Calculated properties

According to r2SCAN+rVV10, SrInAs (Pnma) has a K_0 of 43 GPa.

At the r²SCAN level, TmOF (No. 14) shows a K_0 of 145 GPa.

According to r2SCAN, with independent particles, Fe5Co2 (R-3m) has a film k at 193 nm of 1.58, a n_film(193 nm) of 0.87 and a film thickness required to reach an optical density of 3 at 193 nm of 72 nm.

At the isotropic Eliashberg theory in r2SCAN level, rock-salt ZrN (Fm-3m) shows a T_c obtained from the isotropic Eliashberg equations with the r²SCAN functional of 13.6 K. Measurements on it find a superconducting temperature of 10 K.

At the r²SCAN level, Mg₂HgSe₃(101) (No. 9) shows a surface energy of 0.42 J m-2.

At the r2SCAN+rVV10 level, ordered Ba₀.₅Ca₀.₅ZrO₃ (No. 107) shows a density ρ of 5.23 g/cm^3, a formation energy ΔE_cp relative to the most competing phases of 84 meV per atom and a cohesive energy (E_coh) of 6.92 eV atom⁻¹.

At the r²SCAN level, TcFe₆Si (No. 65) shows a net magnetization of 1.93 Bohr magnetons per atom.

At the r²SCAN level, ZnAlPSe (Pmm2) shows a K_0 of 74 GPa.